Simulation summary

When WSiAs (No. 129) is calculated with DFT (r2SCAN), the average volume per atom is 15.4 Å3/atom.
We ran MACE-MPA-0 (machine-learned potential) on Cd6Se5Te (No. 146) (under uniaxial strain of +1% in the [0001] direction) and found that its strain energy per atom is 0.512 meV/atom and its uniaxial normal stress (compression negative) is 0.528 GPa.
When Al6Sb5As (No. 6) (+3% strain along the [100] axis, no transverse cell relaxation) is calculated with DFT (LDA), the me* is 0.10 m₀.
We ran DFT (PBE) on Ba2TiSnO6 (Fm-3m) and found that its theoretical direct band gap is 2.387 eV.
We ran EAM (force field) on Ni2Cu3Al2 (R3m) (-3% biaxial strain in the (0001) plane, other dimensions held) (remark: doubtful: it relaxed to a cell whose proportions differ from the given one's by over 8%) and found that its strain energy per atom is 12.86 meV/atom and its half-trace of the in-plane stress tensor (compression negative) is -5.988 GPa.
When AuLiO (No. 70) (under uniaxial strain of -0.75% in the [100] direction) is calculated with optB88-vdW (remark: doubtful: it relaxed to a cell whose proportions differ from the given one's by over 8%), the average volume per atom is 13.0 Å3/atom.
When FeNi3 (No. 10) is calculated with DFT (PBEsol), the average volume per atom is 10.6 Å3/atom. Measurements on FeNi3 (Pm-3m) find a volume of 11.14 Å³/atom (diffraction).
When LaV5P3 (Cmcm) is calculated with DFT (PBE), the magnetic moment is 0.00 μB per atom.
We ran DFT (PBE) on natrite (sodium carbonate) (biaxial ε∥ = -2.4%, (001) plane) (remark: without LO-TO splitting) and found that its ω_max(Γ) is 1423 cm^-1. Experiment gives Na2CO3 (C2/m) a highest zone-centre phonon of 1425 cm⁻¹ (film, 80 K, infrared absorption).
When AlIn6P7 (No. 119) is calculated with DFT (LDA), the average volume per atom is 24.1 Å3/atom.
When B6N5As (R32) (at 3 GPa) is calculated with GFN1-xTB (tight binding), the hole effective mass (harmonic mean over directions) is 0.697 m₀.
When B2 AuMg is calculated with DFT (PBE), the average volume per atom is 18.1 Å3/atom. In experiments on AuMg (Pm-3m), the volume is 17.48 Å³/atom (diffraction).
When CuPtCoMn (No. 47) is calculated with MACE-MPA-0 (machine-learned potential), the minimum optical phonon frequency ω_min at the Γ point (imaginary modes negative) is 130.3 cm^-1.
When Co6ZrGe3Si3 (No. 187) (biaxial ε∥ = +0.8%, (0001) plane) is calculated with DFT (r2SCAN), the strain energy per atom is 1.675 meV/atom and the half-trace of the in-plane stress tensor (compression negative) is 2.816 GPa.
We ran DFT (PBEsol) on a two-dimensional crystal of MoTiTe4 and found that its electronic DOS in a window of about ±0.2 eV centered on the Fermi energy is 0.681 states/eV per atom.
We ran DFT (LDA) on zinc-blende titanium nitride and found that its average volume per atom is 11.5 Å3/atom. When TiN (Fm-3m) is measured, the volume is 9.49 Å³/atom (diffraction).